Computed values

UB4 (uranium tetraboride) (P4/mbm)
functional: BLYP
cell volume per atom: 10.2 Å^3/atom
measured: volume 9.97 Å³/atom (diffraction)

fangite (Tl3AsS4)
functional: r²SCAN
cell volume per atom: 28.5 Å^3/atom
measured: volume 27.39 Å³/atom (diffraction)

xenotime thulium orthophosphate
functional: r2SCAN+D4
cell volume per atom: 11.4 Å^3/atom
measured: volume 11.62 Å³/atom (diffraction)

Cr2N (P-31m)
functional: rVV10
cell volume per atom: 10.0 Å^3/atom
measured: volume 9.97 Å³/atom (diffraction)

wurtz-stannite Li2CdGeS4
functional: HSE
cell volume per atom: 21.3 Å^3/atom
measured: volume 21.10 Å³/atom (296 K, diffraction)

marcasite-type ruthenium diarsenide
functional: DFT-LDA
cell volume per atom: 16.2 Å^3/atom
measured: volume 16.61 Å³/atom (diffraction)

cubic strontium titanium oxide
functional: GGA-PBEsol
cell volume per atom: 11.8 Å^3/atom
measured: volume 11.85 Å³/atom (diffraction)

Rb2CO3 (rubidium carbonate) (P21/c)
functional: GGA-PBE
cell volume per atom: 19.4 Å^3/atom
measured: volume 17.97 Å³/atom (diffraction)

rock-salt thorium mononitride
functional: HSE
cell volume per atom: 17.1 Å^3/atom
measured: volume 17.01 Å³/atom (diffraction)

Ba2BiInSe5 (Cmc21)
functional: BEEF-vdW
cell volume per atom: 32.2 Å^3/atom
measured: volume 30.29 Å³/atom (293 K, diffraction)

Na2MoO4 (Fd-3m)
functional: HSE06+D3
cell volume per atom: 12.9 Å^3/atom
measured: volume 13.50 Å³/atom (298 K, diffraction)

LiOH (lithium hydroxide) (P4/nmm)
functional: r²SCAN
cell volume per atom: 8.8 Å^3/atom
measured: volume 9.08 Å³/atom (diffraction)

rock-salt thulium monotelluride (Fm-3m), 4f in valence
functional: r²SCAN
cell volume per atom: 30.6 Å^3/atom
measured: volume 27.67 Å³/atom (diffraction)

hedenbergite (CaFeSi2O6)
functional: r2SCAN+D3
cell volume per atom: 11.1 Å^3/atom
measured: volume 11.27 Å³/atom (298 K, diffraction)

defect chalcopyrite mercury indium selenide
functional: HSEsol
cell volume per atom: 28.2 Å^3/atom
measured: volume 28.00 Å³/atom (diffraction)

CsMnBr3 (cesium manganese tribromide) (P63/mmc)
functional: optB88-vdW
cell volume per atom: 31.9 Å^3/atom
measured: volume 32.76 Å³/atom (diffraction)